calcium magnesium nitride (CaMg2N2) (No. 164) was studied in DFT-r2SCAN, where its electronic permittivity by r2SCAN equals 5.15. K2AgCuF6 (No. 225) was studied in DFT-HSE06, where its calculated band gap equals 1.95 eV. Rb3V2Br9 (P63/mmc) (u: 4.8, double counting: following, kelvin: 600) was studied in PBEsol+DMFT at 600 K with U = 4.8 eV, where its magnetic ions' share of the states at the poorer edge of the gap by DMFT, taken as 0 if there is no gap or a wide band sets it equals 79 %. Within DFT-PBE, CrPt2Zn2 (No. 107) is found to have a formation energy of -0.36 eV/atom. NpPt2Ge2 (No. 129) was studied in DFT-r2SCAN, where its volume equals 18.8 Å³/atom. Within DFT-r2SCAN, Mn2Pt3(CN)6 (No. 12) is found to have a largest atomic moment of 4.06 μB, a magnetisation of 0.00 T, a size of the spin polarisation at Fermi level of 0.0 % and a lead of parallel spins over the best other order of -60 meV per magnetic atom. Within DFT-PBE, vanadium(III) oxyfluoride (VOF) (No. 84) is found to have a largest atomic moment of 1.52 μB, a magnetisation of 0.70 T, a size of the spin polarisation at Fermi level of 100 % and a lead of parallel spins over the best other order of 2 meV per magnetic atom. SrSm3C (Pm-3m) was studied in the Hubbard-I limit (on PBEsol, with multiplets scaled to measurement), where its height of the empty 4f level above the Fermi level equals 0.88 eV and its valence of the lanthanide in the Hubbard-I limit equals 3. potassium metaarsenate (KAsO3) (No. 19) was studied in DD-r2SCANH with spin-orbit coupling, where its calculated band gap equals 8.05 eV. Within DFT-r2SCAN, Na2Li2PbO4 (No. 63) is found to have a volume of 13.1 Å³/atom. NaAg3HfTe4 (No. 215) was studied in r2SCAN+rVV10, where its magnetic moment equals 0.00 μB/atom. antiperovskite Rb3AuO (Pm-3m) was studied in DFT-HSE06, where its calculated least direct gap equals 1.12 eV. Mn4TiO6 (No. 82) was studied in r2SCAN+U, where its magnetic moment equals 0.00 μB/atom. Within DFT-r2SCAN, TiB4CO6 (No. 216) is found to have a volume of 8.2 Å³/atom. Within DFT-r2SCAN, Y2MnSi2 (No. 72) is found to have a largest atomic moment of 3.35 μB, a magnetisation of 0.00 T, a size of the spin polarisation at Fermi level of 0.0 % and a lead of parallel spins over the best other order of -157 meV per magnetic atom. Within HSE06 with 10% exact exchange, half-Heusler TiRhSb (share: 10) is found to have a band gap by HSE06 with 10% exact exchange of 1.03 eV. Within HSEsol, MgAl2Se4 (P-3m1) is found to have a calculated least direct gap of 0.50 eV and a density of 4.05 g/cm³. Li7Sn (No. 229) was studied in DFT-r2SCAN, where its volume equals 18.8 Å³/atom. Within r2SCAN+rVV10, LiMn2Br6 (P1) is found to have a density of 4.32 g/cm³, a cohesive energy of 3.15 eV/atom and a states at Fermi level of 0.29 per eV per atom. Within DFT-r2SCAN, RbSrBi (No. 129) is found to have a density of 4.32 g/cm³ and a cohesive energy of 2.47 eV/atom. In experiments on MnCoGe (TiNiSi type, Pnma), the saturation moment per atom is 1.38 μB. In experiments on MnCoGe (hexagonal Ni2In-type, P63/mmc), the ordered moment is 2.4 μB (for Mn, NMR). Within DFT-r2SCAN, MnCoGe (No. 129) (remark: the magnetic order is undecided) is found to have a largest atomic moment of 3.15 μB, a magnetisation of 1.30 T, a size of the spin polarisation at Fermi level of 13 % and a lead of parallel spins over the best other order of 2.2 meV per magnetic atom. Cs7Ni2F11 (No. 139) was studied in r2SCAN+U, where its density equals 4.99 g/cm³ and its energy above competing phases equals 22 meV/atom. Ta2Ni3Si (P63/mmc) was studied in DFT-r2SCAN, where its density equals 12.21 g/cm³, its cohesive energy equals 6.26 eV/atom and its states at Fermi level equals 0.58 per eV per atom. GdPt2Si (Pnma) was studied in DFT-r2SCAN, where its magnetic moment equals 1.79 μB/atom. RbHg2Br5 (No. 11) was studied in r2SCAN+rVV10, where its volume equals 32.5 Å³/atom. Ba2Mn2CuAlP4 (No. 137) (transition: Néel) was studied in r2SCAN linear response, where its Curie-Weiss temperature by linear response equals -3068 K. Within DFT-PBE, LaVN2 (P4/nmm) is found to have a magnetic moment of 0.00 μB/atom. C14 FeBe2 was studied in DFT-r2SCAN, where its shear modulus equals 157 GPa and its Young's modulus equals 351 GPa. Within r2SCAN+D4, LaAc3Te6 (No. 167) is found to have a volume of 36.7 Å³/atom. Within DFT-r2SCAN, RbReN2 (No. 64) is found to have a formation energy of -0.33 eV/atom. K2PbO2F2 (I4/mmm) was studied in r2SCAN+rVV10, where its formation energy equals -2.05 eV/atom. Within r2SCAN+rVV10, PbYO2Br (I4mm) is found to have a volume of 20.1 Å³/atom.